r2SCAN+rVV10 gives LaRu2AsSi (I4mm) a V/N of 18.0 Å^3/atom. r2SCAN+SOC predicts that WC2 (R-3m) has a V/N of 8.6 Å^3/atom. DFT (PBEsol) gives W4B3C3 (No. 12) (2/2 SL) a V/N of 9.8 Å^3/atom. DFT (PBEsol) predicts that FeReAu2Ga4 (No. 25) (1/1 SL) has a V/N of 15.3 Å^3/atom. PET-OMat-S+D3(BJ) (machine-learned potential) gives Sr2CeZrN4 (No. 13) (2/2 SL) a V/N of 15.6 Å^3/atom. PET-MAD-S 1.6 (machine-learned potential) gives FrCdAs (No. 187) a V/N of 36.3 Å^3/atom. DFT (r2SCAN) gives In3Ga3As2Sb4 (No. 21) (1/1 SL) a V/N of 23.9 Å^3/atom. hybrid DFT (HSE06) gives Hf3Sn (Pm-3n) a V/N of 21.8 Å^3/atom. vdW-DF3-opt2 predicts that B1 ZrN has a V/N of 12.0 Å^3/atom. In experiments on it, the volume is 11.99 Å³/atom (diffraction). MACE-MPA-0 (machine-learned potential) gives Co2TeSeS2 (No. 4) (2/2 SL) a V/N of 16.5 Å^3/atom. PET-OMAD-S (machine-learned potential) gives Ir2In3 (No. 164) a V/N of 19.2 Å^3/atom. HISS gives MoPtSi (Pnma) a V/N of 14.1 Å^3/atom. DFT (r2SCAN) predicts that Nb4Te4SeS (No. 8) (1/1 SL) has a V/N of 23.1 Å^3/atom. DFT (PBEsol) gives rock-salt InSe (Fm-3m) a V/N of 24.5 Å^3/atom. DFT (r2SCAN) gives Y2PdPb (No. 11) a V/N of 25.8 Å^3/atom. SevenNet-0 (machine-learned potential) predicts that TiIr5 (No. 65) has a V/N of 14.6 Å^3/atom. DFT (r2SCAN) predicts that La4MgAgPb2 (No. 129) (2/2 SL) has a V/N of 30.8 Å^3/atom. DFT (PBEsol) gives Ni3Cu (No. 12) a V/N of 10.6 Å^3/atom. DFT (PBEsol) gives TlAlPAs (No. 25) a V/N of 24.9 Å^3/atom. DFT (PBEsol) predicts that CdGeN2 (No. 122) has a V/N of 13.0 Å^3/atom. r2SCAN+rVV10 predicts that MnFeIr4Co2 (No. 47) (2/2 SL) (remark: not the ground state; doubtful) has a V/N of 12.9 Å^3/atom. PET-OMat-S (machine-learned potential) gives TaMoVCrC2 (No. 6) (1/1 SL) a V/N of 11.9 Å^3/atom. DFT (r2SCAN) predicts that AlTe (No. 225) has a V/N of 24.9 Å^3/atom. DFT (r2SCAN) gives cubic perovskite SrGeO3 a V/N of 11.0 Å^3/atom. Measurements on SrGeO3 (C2/c) find a volume of 15.91 Å³/atom (293 K, diffraction). r2SCAN+D3(BJ) gives ZrTiCl4Br4 (No. 3) (1/1 SL) a V/N of 28.7 Å^3/atom. DFT (r2SCAN) predicts that CsAg2IBrCl (No. 38) (1/1 SL) has a V/N of 36.3 Å^3/atom. DFT (r2SCAN) gives NbNiPt (No. 59) (2/2 SL) a V/N of 14.4 Å^3/atom. SevenNet-l3i5 (machine-learned potential) predicts that Mo2Ni3Pt3 (R-3m) (2 + 2 superlattice) has a V/N of 14.2 Å^3/atom. MS2 gives CuAu-ordered CuInSe2 a V/N of 24.3 Å^3/atom. When CuInSe2 (I-42d) is measured, the volume is 24.30 Å³/atom (293 K, diffraction). DFT-LDA predicts that Pt2Co (I4/mmm) has a V/N of 13.3 Å^3/atom. DFT-LDA gives Ca2Rh2SiGeN2 (P21/m) (2 + 2 superlattice) a V/N of 15.4 Å^3/atom. PET-OMat-S (machine-learned potential) gives L21 TaCo2Al a V/N of 13.1 Å^3/atom.